| Compound | Space group | Method | Remark | Formation energy [eV per atom] | measured |
|---|---|---|---|---|---|
| lithium thorium arsenide (Li2ThAs2) | P-3m1 | DFT (PBEsol) | - | -1.01 | - |
| Ba3SiS | Imma | DFT-LDA | - | -1.10 | - |
| Al3InPSb3 | R3m | r2SCAN meta-GGA | - | -0.30 | - |
| strontium cobalt copper germanide (SrCoCuGe2) | I-4m2 | r2SCAN meta-GGA | - | -0.36 | - |
| scandium aluminum nitride (Sc5AlN6) | P4/mmm | PET-OMat-S+D3(BJ) (machine-learned potential) | - | -1.95 | - |
| FeCo2Ga | P4/mmm | DFT (PBEsol) | - | -0.20 | FeCo2Ga (Fm-3m): formation enthalpy = -103 kJ/mol (give or take 0.027, at 298 K, by direct synthesis calorimetry) |
| Co2Ru2Ni3 | R3m | BEEF-vdW | doubtful: it includes the strain energy of another functional's geometry | 0.14 | - |
| Cd-Ta-Mo compound CdTa2Mo | P4/mmm | MS-B86bl | - | 0.09 | - |